Calculated properties

Task: estimate the DFT (PBEsol) result for a 2D sheet of ZrSSe (biaxial in-plane strain ε = +1%) (remark: without LO-TO splitting).
Answer: highest zone-center phonon 313 cm⁻¹

Q: What does r2SCAN meta-GGA give for a 2D sheet of WMoTe4 (biaxial in-plane strain ε = +1.6%) (remark: without LO-TO splitting)?
A: The highest zone-center phonon is 280 cm⁻¹.

Task: estimate the PET-OMat-S (machine-learned potential) result for orthorhombic AgLiS in Cmcm (remark: doubtful: it relaxed to a cell whose proportions differ from the given one's by over 8%; without LO-TO splitting).
Answer: highest zone-center phonon 391 cm⁻¹

Q: What does SevenNet-0 (machine-learned potential) give for rhombohedral Rb2Ba3Sr3 in R3m (remark: without LO-TO splitting)?
A: The highest zone-center phonon is 106 cm⁻¹.

Q: What does Tersoff (force field) give for orthorhombic SiGe in Pmm2 ((001) in-plane biaxial strain of +2.4%, no out-of-plane cell relaxation) (remark: without LO-TO splitting)?
A: The highest zone-center phonon is 470 cm⁻¹.
When Si0.5Ge0.5 (diamond-type random alloy, Fd-3m) is measured, the highest zone-centre phonon is 490 cm⁻¹ (film, 300 K, Raman scattering).

Task: estimate the MACE-MPA-0 (machine-learned potential) result for rhombohedral MnFeTi2O6 in R3 (remark: not the ground state; without LO-TO splitting).
Answer: highest zone-center phonon 730 cm⁻¹

Task: estimate the PET-OMAD-S (machine-learned potential) result for trigonal Al2NP in P3m1 (-2.4% [1-100] uniaxial strain) (remark: without LO-TO splitting).
Answer: highest zone-center phonon 625 cm⁻¹

Q: What does DFT-LDA give for cubic titanium carbide in Fm-3m (fixed HfC cell) (remark: without LO-TO splitting)?
A: The highest zone-center phonon is 337 cm⁻¹.

Task: estimate the DFT (PBEsol) result for rhombohedral barium titanate ((0001) in-plane biaxial strain of +3%, no out-of-plane cell relaxation) (remark: without LO-TO splitting).
Answer: highest zone-center phonon 524 cm⁻¹
When unstrained BaTiO3 (R3m) is measured, the highest zone-centre phonon is 522 cm⁻¹ (single crystal, Raman scattering).

Q: What does DFT (PBEsol) give for orthorhombic HfSnO4 in Cmmm (applied [010]–[001] shear of +3%) (remark: without LO-TO splitting)?
A: The highest zone-center phonon is 762 cm⁻¹.

Q: What does MACE-MPA-0 (machine-learned potential) give for HgTe in P3221 (at 1 GPa) (remark: without LO-TO splitting)?
A: The highest zone-center phonon is 164 cm⁻¹.
Measurements on HgTe (zinc blende, F-43m) find a highest zone-centre phonon of 116 cm⁻¹ (film, 1.5 K, resonant Raman scattering).

Task: estimate the DFT (PBE) result for cubic TiCoAl2 in Fm-3m (remark: without LO-TO splitting).
Answer: highest zone-center phonon 349 cm⁻¹

Task: estimate the DFT (PBE) result for cubic BaMoO3 (P = 5 GPa) (remark: without LO-TO splitting).
Answer: highest zone-center phonon 552 cm⁻¹

Q: What does MEAM (force field) give for tetragonal MnFe6Co in P4/mmm (remark: without LO-TO splitting)?
A: The highest zone-center phonon is 285 cm⁻¹.

Task: estimate the DFT (PBE) result for Sn3SiGe4 in P3m1 (-1.5% biaxial strain in the (11-20) plane, other dimensions held) (remark: without LO-TO splitting).
Answer: highest zone-center phonon 356 cm⁻¹

Task: estimate the MACE-MPA-0 (machine-learned potential) result for trigonal BaSr2Ti3O9 in P-3m1 (remark: without LO-TO splitting).
Answer: highest zone-center phonon 771 cm⁻¹

Task: estimate the DFT-LDA result for monoclinic RuNiSi2 in P21 (under biaxial strain of +0.8% in the (100) plane) (remark: without LO-TO splitting).
Answer: highest zone-center phonon 443 cm⁻¹

Task: estimate the MACE-MPA-0 (machine-learned potential) result for orthorhombic Co2RuSi6 in Immm (remark: doubtful: it relaxed to a cell whose proportions differ from the given one's by over 8%; without LO-TO splitting).
Answer: highest zone-center phonon 363 cm⁻¹

Q: What does MACE-MPA-0+D3(BJ) (machine-learned potential) give for rhombohedral Zn4OSe3 in R3m (remark: without LO-TO splitting)?
A: The highest zone-center phonon is 495 cm⁻¹.

Q: What does MACE-MPA-0 (machine-learned potential) give for A-site-ordered spinel CuInCr4S8 (remark: without LO-TO splitting)?
A: The highest zone-center phonon is 359 cm⁻¹.

Task: estimate the PET-OMat-S (machine-learned potential) result for hexagonal HfTaN2 in P-6m2 (remark: without LO-TO splitting).
Answer: highest zone-center phonon 557 cm⁻¹

Task: estimate the PET-OMat-S (machine-learned potential) result for γ''-iron mononitride (under biaxial strain of +1.5% in the (001) plane) (remark: without LO-TO splitting).
Answer: highest zone-center phonon 605 cm⁻¹

Q: What does PET-MAD-S 1.6+D3(BJ) (machine-learned potential) give for hexagonal Y5AlP6 in P-6m2 (remark: without LO-TO splitting)?
A: The highest zone-center phonon is 383 cm⁻¹.

Q: What does PET-OMAD-S (machine-learned potential) give for rhombohedral Ga4PAsSb2 in R3m (remark: without LO-TO splitting)?
A: The highest zone-center phonon is 337 cm⁻¹.

Task: estimate the PET-OMAD-S (machine-learned potential) result for rutile hafnium oxide in P42/mnm (remark: without LO-TO splitting).
Answer: highest zone-center phonon 773 cm⁻¹
Measurements on HfO2 (P21/c) find a highest zone-centre phonon of 773 cm⁻¹ (Raman scattering).

Q: What does SevenNet-l3i5 (machine-learned potential) give for tetragonal ThPd2Si2 in I4/mmm (remark: without LO-TO splitting)?
A: The highest zone-center phonon is 400 cm⁻¹.

Q: What does DFT (PBEsol) give for BaTaPO2 in P4/mmm (remark: without LO-TO splitting)?
A: The highest zone-center phonon is 424 cm⁻¹.

Q: What does MACE-MPA-0+D3(BJ) (machine-learned potential) give for cubic BaTaSbO6 in F-43m (remark: without LO-TO splitting)?
A: The highest zone-center phonon is 841 cm⁻¹.

Q: What does PET-OMat-S (machine-learned potential) give for zinc blende aluminum arsenide (under biaxial strain of -1% in the (001) plane) (remark: without LO-TO splitting)?
A: The highest zone-center phonon is 353 cm⁻¹.
As measured, unstrained AlAs (zinc blende, F-43m) has a highest zone-centre phonon of 363 cm⁻¹ (Raman).

Task: estimate the PET-MAD-S 1.6 (machine-learned potential) result for cuprite cuprous oxide (under biaxial strain of +0.8% in the (110) plane) (remark: without LO-TO splitting).
Answer: highest zone-center phonon 662 cm⁻¹
In the lab, unstrained Cu2O (Pn-3m) shows a highest zone-centre phonon of 79 meV (Γ4- (Γ15-) mode).

Q: What does PET-MAD-S 1.6 (machine-learned potential) give for orthorhombic Ge2SiC in Pmm2 (remark: doubtful: it relaxed to a cell whose proportions differ from the given one's by over 8%; without LO-TO splitting)?
A: The highest zone-center phonon is 652 cm⁻¹.

Task: estimate the r2SCAN meta-GGA result for β-Ge3N4 in P63/m (remark: without LO-TO splitting).
Answer: highest zone-center phonon 916 cm⁻¹
Experiment gives Ge3N4 (Fd-3m) a highest zone-centre phonon of 856 cm⁻¹ (powder, Raman spectroscopy).